DFT results

cubic CeSb in #225, (001) biaxial strain, ε∥ = +2%, ε⊥ = 0; DFT-PBEsol; computed Eg 0.00 eV [measured: unstrained CeSb (Fm-3m): band gap 0 eV (a metal, no gap)]
ilmenite-type ZnGeO3 in R-3; DFT-PBE; volume per atom 10.4 Å³ per atom
orthorhombic AlInAu₂Sb₄ in #16; DFT (LDA) (remark: doubtful: it includes the strain energy of another functional's geometry); heat of formation 0.04 eV atom⁻¹
orthorhombic NaLiBi₂O₆ in #65; DFT-r2SCAN (remark: doubtful: it includes the strain energy of another functional's geometry); heat of formation -1.18 eV atom⁻¹
rhombohedral ordered Mg₀.₆Zn₀.₄O in #166, (0001)-plane biaxial strain: -4.5%; DFT-PBE; harmonic mean of the directional hole effective masses 1.122 m0; energy relative to the unstrained structure 46.96 meV/atom; average in-plane stress (tensile positive) -18.24 GPa
α-Al₂O₃, (0001)-plane biaxial strain: -3.6%; MACE-MPA-0 (machine-learned potential); volume per atom 8.3 Å³ per atom [measured: unstrained Al2O3 (R-3c): volume 8.47 Å³/atom (diffraction)]
hexagonal TaGaP in #189; DFT-PBE; volume per atom 15.9 Å³ per atom
monoclinic InGa₂N₃ in #8; DFT-PBEsol; cell length a 12.19 Å; lattice constant b 3.291 Å; cell parameter along the c axis 7.868 Å; crystal density 6.467 g/cm^3; mean nearest-neighbour (NN) spacing 1.974 Å; angle between the a and c axes of the conventional cell 105.4 °
PbSi4Ge5 in R3m; DFT-PBEsol; heat of formation 0.13 eV atom⁻¹
rock-salt MgO, (001) biaxial strain, ε∥ = +2.4%, ε⊥ = 0; PBE0@PBE; computed Eg (direct) 6.408 eV [measured: unstrained MgO (rock salt, Fm-3m): band gap 7.83 eV]
tetragonal Cr₃Fe₃Ni₂C₂ in #115; DFT (LDA); computed Eg 0.00 eV
trigonal ordered Cd₀.₅Zn₀.₅O in #156, applied [0001]–[1-100] shear of +4.5%; DFT-PBE; mean nearest-neighbour (NN) spacing 2.064 Å; shortest bond length from O to its first coordination sphere 1.969 Å; longest O–neighbour distance in the first coordination sphere 2.233 Å
monoclinic Na₂In₂S₃ in #12; RPBE; computed Eg 1.54 eV
tetragonal Fe₂Co₃Ag₃ in #99; AM05 (remark: doubtful); electron spin polarization in an energy window around EF -51.43 %
tetragonal PbTiO₃ in #99, (001)-plane biaxial strain: +1%; DFT-PBE; energy relative to the unstrained structure 1.369 meV/atom; average in-plane stress (tensile positive) 1.476 GPa
Sc3LaO6 in R3; DFT-PBE; lowest zone-centre optic mode frequency (negative when imaginary) 112.4 cm⁻¹
tetragonal K₂PtBr₄ in #123, (001)-plane biaxial strain: +2.4%; B3LYP; computed Eg 3.10 eV
Cu3Sn in P-6m2; DFT-r2SCAN; density of states within about 0.2 eV of the Fermi energy 0.364 states/eV per atom
tetragonal RbHg₄As₃ in #123; PET-OMat-S (machine-learned potential) (remark: doubtful: it relaxed to a cell whose proportions differ from the given one's by over 8%); lowest zone-centre optic mode frequency (negative when imaginary) 15.86 cm⁻¹
Sn7C in P-43m, -4.5% biaxial strain in the (001) plane; GFN1-xTB (tight binding); volume per atom 27.8 Å³ per atom
hexagonal LuPO₄ in #180; PBE+D4; electron effective mass 0.53 m0
monoclinic AlBiFe₂O₆ in #12, in the unit cell of ScBiFe₂O₆; DFT-PBEsol; mean nearest-neighbour (NN) spacing 1.937 Å; ⟨dNN⟩ (Al site, 6-fold coordination) 2.179 Å
CrNiSe2 in P-3m1; DFT-PBEsol; heat of formation -0.31 eV atom⁻¹
anatase-type SnO2 in I41/amd, -1.5% biaxial strain in the (100) plane; PET-OMAD-S (machine-learned potential); volume per atom 13.4 Å³ per atom [measured: unstrained SnO2 (P42/mnm): volume 11.92 Å³/atom (diffraction)]
tetragonal TlNiSb₂ in #115; vdW-DF-cx; computed Eg 0.00 eV
rhombohedral ScInBi₂O₆ in #146, applied [0001]–[11-20] shear of +4.5%; HSE03; computed Eg 3.87 eV
tetragonal Mn₂Fe₃CoNi₄ in #99; DFT-r2SCAN; density of states within about 0.2 eV of the Fermi energy 0.614 states/eV per atom; electron spin polarization in an energy window around EF -46.31 %; maximum atom-resolved spin moment 3.548 μ_B
LaTaO4 in I-4m2, -0.5% uniaxial strain along [110]; DFT-PBEsol; average lateral strain 0.208 %
monoclinic NbMo₃N₄ in #12, (010)-plane biaxial strain: -1%; DFT-PBE; density of states within about 0.4 eV of the Fermi energy 0.445 states/eV per atom; energy relative to the unstrained structure 4.387 meV/atom; average in-plane stress (tensile positive) -6.914 GPa
tetragonal MgY₂O₄ in #139; MACE-MPA-0 (machine-learned potential); volume per atom 12.3 Å³ per atom
β-quartz GeO2 in P6222; GLLB-SC (remark: doubtful); harmonic mean of the directional hole effective masses 4.572 m0
MoP in P-6m2, at 5 GPa; DFT-PBE; volume per atom 14.2 Å³ per atom [measured: MoP (P-6m2) at ambient pressure: volume 14.35 Å³/atom (diffraction)]